Calculated properties

[LDA] LiSrN [P4_2/mmc] (remark: doubtful: it includes the strain energy of another functional's geometry): ΔHf = -0.74 eV atom⁻¹
[HSE] MgScRuCu [F-43m]: ΔHf = -0.29 eV atom⁻¹
[GGA-PBEsol] ordered Si0.25Ge0.75C [Pm]: atomic volume = 14.6 A^3/atom
[r²SCAN+SOC] TiCu4ZnAl2 [P4/mmm]: ΔHf = -0.23 eV atom⁻¹
[MACE-MPA-0 (machine-learned potential)] Ca2Ga3 [Immm]: lowest q = 0 optical phonon frequency ν_opt (minus sign if imaginary) = 48.16 cm⁻¹
[AK13] NaAsTe2 [R3m]: ε∞ (isotropic average) = 13.99, directionally averaged long-wavelength refractive index = 3.741
[r²SCAN+D3(BJ)] Cd2Sn3O8 [C2/m]: atomic volume = 13.4 A^3/atom
[r²SCAN+SOC] Pb3CdTe4 [Pmmm], -1% biaxial strain in the (001) plane: calculated band-gap energy = 0.00 eV
[PET-MAD-S 1.6+D3(BJ) (machine-learned potential)] chalcopyrite AuInTe2: atomic volume = 32.7 A^3/atom
[GGA-PBEsol] BaPd2P4 [I4/mmm]: atomic volume = 19.4 A^3/atom
[PET-OMAD-S+D3(BJ) (machine-learned potential)] Ag2Hg2P2Se3S5 [P1]: polycrystalline transverse sound velocity = 1.760 km s⁻¹, Debye temperature from elastic constants = 212.6 K
[r²SCAN+rVV10] Lu3InN [Pm-3m], on the lattice of Sc3InN: density of states N(E) averaged over approximately EF ± 0.2 eV = 0.306 states/eV per atom
[N12] VGeP [I4mm]: atomic volume = 12.7 A^3/atom
[vdW-DF-C09] NaBaAs [F-43m]: compression modulus = 29 GPa
[r²SCAN] K2TlAsBr6 [R3] (remark: without LO-TO splitting): highest optical phonon frequency at Γ = 159 cm⁻¹
[GGA-PBEsol] Sc3SnTe2 [Immm]: ΔHf = -1.04 eV atom⁻¹
[GGA-PBEsol] RbNaSe [P4/nmm]: static dielectric constant ε0 = 8.7
[r²SCAN] Sr3CaBr8 [I4/mmm] (remark: without LO-TO splitting): highest optical phonon frequency at Γ = 153 cm⁻¹
[r²SCAN+D3(BJ)] nitrogen [P-1], pressurized to 2 GPa (remark: doubtful): unit-cell edge length a = 3.552 Å, lattice constant b = 3.647 Å, c = 4.958 Å, theoretical density = 1.461 g/cm³, mean distance to the closest neighbouring atom = 1.092 Å, shortest N–neighbor distance in the first coordination shell = 1.092 Å; vs expt.: N2 (solid) at ambient pressure: density = 1.026 g/cm³ (solid nitrogen, cryogenic)
[HSE] BTO [R-3]: atomic volume = 14.3 A^3/atom; vs expt.: BaTiO3 (R3m): volume = 12.84 Å³/atom (diffraction)
[OFR2] Ni2PtAg3Bi6 [R-3], -1% biaxial strain in the (0001) plane: density of states N(E) averaged over approximately EF ± 0.4 eV = 0.391 states/eV per atom
[optB88-vdW] In4AlP4Sb [R3m]: atomic volume = 27.4 A^3/atom
[RPA@r²SCAN] ordered Mg0.5Cd0.5Se [P4/mmm]: ΔHf = -1.06 eV atom⁻¹
[r²SCAN+rVV10] ZrCuGe2 [P4/nmm]: density of states N(E) averaged over approximately EF ± 0.2 eV = 0.391 states/eV per atom
[PET-OMat-S+D3(BJ) (machine-learned potential)] HgZn2S3 [P6_3mc]: ΔHf = -0.61 eV atom⁻¹
[AM05+SOC] LaPdMnGe2 [I-4m2]: calculated band-gap energy = 0.00 eV
[HSE] Ta3W2Co [P4/mmm] (remark: without LO-TO splitting): highest optical phonon frequency at Γ = 235 cm⁻¹
[vdW-DF] cesium hydrogen difluoride [R-3m]: elastic constant C11 = 26.43 GPa, elastic constant C12 = 15.90 GPa, elastic constant C13 = 16.82 GPa, elastic constant C33 = 26.39 GPa, elastic constant C44 = -1.56 GPa
[SevenNet-0 (machine-learned potential)] Hf2Zr8CuAu [I4/mmm]: ΔHf = -0.10 eV atom⁻¹
[r²SCAN] SrAgZn2In [Imm2]: ρ(300 K) = 19.4 μΩ-cm
[GGA-PBEsol] ordered Sc0.75In0.25N [I4/mmm], +1% axial strain in the [001] direction: atomic volume = 11.6 A^3/atom
[PET-OMat-S+D3(BJ) (machine-learned potential)] ordered In0.5Al0.5P [P-4m2]: lattice thermal conductivity at 300 K, averaged over x, y and z = 35.13 W/(m K), lattice thermal conductivity κ⊥ (normal to c) at 300 K = 39.49 W/(m K), lattice contribution to the c-axis thermal conductivity at 300 K = 26.40 W/(m K), directionally averaged lattice thermal conductivity at 300 K without isotope scattering = 35.22 W/(m K)